DFT results

[PBE+D3(BJ)] AuBSe2 (P3m1, no. 156), (0001) plane strained biaxially by -1.5%: lattice parameter along the a axis = 3.015 angstrom, length of lattice vector c = 9.415 angstrom, ρ = 8.192 g/cm³, average nearest-neighbor distance = 2.246 angstrom, d_min(B–first shell) = 1.981 angstrom, maximum first-shell B–neighbour separation r_max = 2.007 angstrom
[PBE] InBNP (P3m1, no. 156), lattice fixed to that of GaBNP: Voigt–Reuss–Hill shear modulus = 43.80 GPa, Young's modulus (Voigt–Reuss–Hill average) = 123.8 GPa, elastic stiffness coefficient c11 = 353.9 GPa, elastic stiffness coefficient c12 = 152.5 GPa, elastic stiffness coefficient c13 = 149.4 GPa
[HSE06] HfZr2GeO8 (Pm): calculated bandgap = 5.5 eV
[PBEsol] CsAgO (I4/mmm), started as I4/mmm: lattice parameter along the a axis = 10.13 angstrom, length of lattice vector c = 6.146 angstrom, ρ = 5.406 g/cm³, average nearest-neighbor distance = 2.338 angstrom, minimum pair distance r_min around Ag sites = 2.035 angstrom [expt.: a = 10.243, c = 6.168 Å (diffraction); CsAgO (KAgO type, I-4): density = 5.26 g/cm³ (X-ray density)]